Co$_{2}$Ni$_{2}$GeSi$_{3}$ [Pm, #6]
functional: PW91
formation energy from the elements: -0.42 eV/atom

MoNbCo$_{6}$ [P4/mmm, #123]
functional: PET-OMat-S (machine-learned potential)
formation energy from the elements: -0.09 eV/atom

Bi3V3N8 [Pm]
functional: PET-OMAD-S (machine-learned potential)
formation energy from the elements: -0.11 eV/atom

GaN
functional: revPBE
formation energy from the elements: -0.47 eV/atom
measured: formation enthalpy = -160 kJ/mol, or -0.81 eV/atom (298 K, thermochemical tables)

BaSrTi2O6 [Cm]
functional: SevenNet-l3i5 (machine-learned potential)
formation energy from the elements: -3.12 eV/atom

vacancy-ordered double perovskite Cs$_{2}$SnCl$_{6}$ [Fm$\bar{3}$m, #225]
functional: DFT-r2SCAN
formation energy from the elements: -1.78 eV/atom

NaTl-type LiCd [Fd$\bar{3}$m, #227]
functional: PBEsol+D3(BJ)
formation energy from the elements: -0.28 eV/atom

Sn$_{2}$GeSe$_{3}$ [P$\bar{3}$m1, #164]
functional: DFT-PBEsol
formation energy from the elements: -0.37 eV/atom

PtAgCuAl [Pmmm, #47]
functional: DFT-r2SCAN
remark: doubtful: it includes the strain energy of another functional's geometry
formation energy from the elements: -0.36 eV/atom

RuNi$_{3}$Ge$_{2}$Si$_{2}$ [Pm, #6]
functional: DFT-PBEsol
formation energy from the elements: -0.48 eV/atom

HgIn2Te4 [Ama2]
functional: DFT-PBEsol
formation energy from the elements: -0.24 eV/atom

HfZr2TiSe8 [I-42m]
functional: MACE-MPA-0 (machine-learned potential)
formation energy from the elements: -1.01 eV/atom

Ir$_{2}$Co$_{3}$AgAl$_{6}$ [P$\bar{3}$m1, #164]
functional: DFT-PBEsol
remark: doubtful: it includes the strain energy of another functional's geometry
formation energy from the elements: -0.57 eV/atom

Mg$_{3}$ZnSi$_{2}$O$_{8}$ [R$\bar{3}$m, #166]
functional: DFT-PBEsol
formation energy from the elements: -2.60 eV/atom

Fe$_{3}$CoPd$_{2}$ [P3m1, #156]
functional: PET-OMat-S (machine-learned potential)
formation energy from the elements: 0.07 eV/atom

Heusler YAu$_{2}$In [Fm$\bar{3}$m, #225]
functional: AM05
formation energy from the elements: -0.74 eV/atom

Au$_{3}$Ag$_{2}$Cu$_{2}$Al$_{2}$ [P3m1, #156]
functional: DFT-r2SCAN
remark: doubtful: it includes the strain energy of another functional's geometry
formation energy from the elements: -0.13 eV/atom

Pb2SeTe [Pm]
functional: DFT-PBE
formation energy from the elements: -0.48 eV/atom

CeLaTa$_{2}$Se$_{2}$ [P4mm, #99]
functional: DFT-PBE
formation energy from the elements: -0.60 eV/atom

PbGeSiO$_{6}$ [P2, #3]
functional: SevenNet-l3i5 (machine-learned potential)
formation energy from the elements: -1.58 eV/atom

SbNbSe4 [Cmmm]
functional: DFT-PBE
formation energy from the elements: -0.29 eV/atom

SrPbTi$_{2}$O$_{6}$ [Cmcm, #63]
functional: MACE-MPA-0 (machine-learned potential)
formation energy from the elements: -2.87 eV/atom

HgCd$_{3}$S$_{2}$Se$_{2}$ [Pmm2, #25]
functional: PBEsol+D3(BJ)
formation energy from the elements: -0.49 eV/atom

In2GaAlSb4 [P-42m]
functional: AM05
formation energy from the elements: -0.11 eV/atom